Calculated properties

6H-carborundum (space group P6_3mc, No. 186), under biaxial strain of -2% in the (0001) plane; GGA-PBEsol; calculated minimum vertical band gap 2.960 eV [expt.: unstrained SiC (3C, F-43m): smallest direct gap = 6.0 eV (298 K)]
B1 lithium chloride; optB86b-vdW; volume per atom 16.5 Å³ per atom [expt.: volume = 17.00 Å³/atom (diffraction)]
trigonal GaY2N3 (space group P3m1, No. 156); MACE-MPA-0 (machine-learned potential); frequency of the lowest Γ-point optical mode (negative values denote imaginary frequencies) 59.66 cm-1
La4Y2O9 (space group C2/m), +1.6% biaxial strain in the (001) plane, other dimensions held; LDA; energy difference ΔE with respect to the unstrained lattice 6.703 meV/atom; average in-plane stress (tensile positive) 4.329 GPa
FeB-type hafnium monosilicide; GGA-PBE; distance from Hf to its farthest first-shell neighbor 2.894 angstrom
alpha-copper indium selenide, uniaxially strained by +2% along [001], zero transverse strain; GGA-PBE (remark: doubtful); axial stress under uniaxial loading (tensile positive) 1.510 GPa
Ba3HfZrO7 (space group I4mm); LAK; calculated minimum vertical band gap 4.106 eV
monoclinic ordered In0.5Ga1.5O3 (space group Cm, No. 8), pressure: 3 GPa; GGA-PBEsol; distance from In to its farthest first-shell neighbor 2.370 angstrom; ΔV/V0 -7.610 %
hexagonal CdGa2SnO6 (space group P-6m2, No. 187), pressure: 9 GPa; r²SCAN; volume per atom 11.9 Å³ per atom
rhombohedral Ga4Al3As7 (space group R3m, No. 160), R3m atomic arrangement with 29% mixed pairs; GGA-PBEsol; crystal density 4.601 g/cc; avg. NN distance rNN 2.454 angstrom; cell length a 4.011 angstrom; unit-cell parameter c 68.72 angstrom
monoclinic Al6P5As (space group Cm, No. 8), cell parameters taken from Ga6P5As; optB88-vdW; hole conductivity effective mass (directional harmonic mean) 0.363 m_0
monoclinic HfSi2GeO8 (space group Pm, No. 6); GGA-PBEsol; crystal density 4.329 g/cc; avg. NN distance rNN 1.722 angstrom; cell length a 5.453 angstrom; lattice parameter b 3.645 angstrom; unit-cell parameter c 8.402 angstrom; β (conventional cell) 91.38 degrees
orthorhombic Ga2In3AlN6 (space group Pmm2, No. 25), pressure: 4 GPa; GGA-PBEsol; volume per atom 10.7 Å³ per atom
InAl3N4 (space group Cm), +3% uniaxial strain along [010]; LAK; hole conductivity effective mass (directional harmonic mean) 1.162 m_0
ScFeO3 (space group R-3); SevenNet-0 (machine-learned potential); volume per atom 11.3 Å³ per atom
tetragonal Ti5SiN8 (space group I-4, No. 82), [100] axis strained uniaxially by +1%; GGA-PBE; volume per atom 12.3 Å³ per atom
NbW3Se8 (space group P-6m2); LDA (remark: doubtful); DOS near EF (about ±0.4 eV) 0.225 states/eV per atom
hexagonal ordered GaSe0.5S0.5 (space group P-6m2, No. 187); PBE+D3(BJ); volume per atom 23.1 Å³ per atom
tetragonal SnZnSe2 (space group I4/mcm, No. 140); GGA-PBEsol; DOS near EF (about ±0.4 eV) 0.406 states/eV per atom
tetragonal AuInAs2 (space group P4/mmm, No. 123); PW91; DOS near EF (about ±0.2 eV) 0.465 states/eV per atom; average band velocity magnitude at EF 8.868 10⁵ m/s
tetragonal Fe3Co2Ni (space group P4/mmm, No. 123), [001] axis strained uniaxially by +3%; LDA; strain averaged over the two transverse directions -1.417 %
orthorhombic Au4PbSnP4 (space group Amm2, No. 38), pressure: 1 GPa; GGA-PBE; volume per atom 21.1 Å³ per atom
LiSrZrNbO6 (space group F-43m); optB88-vdW; volume per atom 13.5 Å³ per atom
ordered In0.5Ga0.5Te, ultrathin sheet; LDA (remark: without LO-TO splitting); maximum zone-center phonon frequency (no LO-TO splitting) 252 cm-1